[a search for hops corrected in HSE06 (with a learned potential, which alone relaxed some or all structures)] Li3LaN2 (Ia-3), ion: Li, by: vacancy, directions: 3: Li vacancy migration barrier for 3D diffusion (HSE06) = 0.05 eV
[r2SCAN meta-GGA] SnNi4Lu (F-43m): shear modulus μ = 59 GPa, modulus of elasticity in tension = 157 GPa
[HSE06 hybrid DFT] SiC (C2/c): heat of formation = -0.22 eV atom⁻¹; vs lab value: SiC (phase not stated): formation enthalpy -65.3 kJ/mol, or -0.338 eV/atom (298 K)
[r2SCAN meta-GGA] Zr3Ir4Si4 (Immm): compression modulus = 222 GPa
[HSE06 hybrid DFT] Gd2O3 (Pbca): calculated E_g (direct) = 5.34 eV, density = 8.21 g/cc, energy above the convex hull of competing phases = 120 meV/atom; vs lab value: Gd2O3 (C2/m): optical gap 5.1 eV (roughly, at an unstated temperature, by electron energy-loss spectroscopy, on a thinned polycrystal); Gd2O3 (Ia-3): density 7630 kg/m³, or 7.63 g/cm³
[r2SCANh] PdHg7Ag16Ge8S32 (P1): density = 5.49 g/cc
[r2SCAN meta-GGA] BiP7 (P213): heat of formation = 0.03 eV atom⁻¹
[r2SCAN meta-GGA] Ir3Fe13 (P4/mmm): maximum magnetic moment on an individual atom = 2.99 Bohr magnetons, μ_0M_s = 2.27 T, magnitude of the spin polarisation of the Fermi-level density of states = 19 %, lowest energy among non-FM spin configurations, referenced to FM = 111 meV per magnetic atom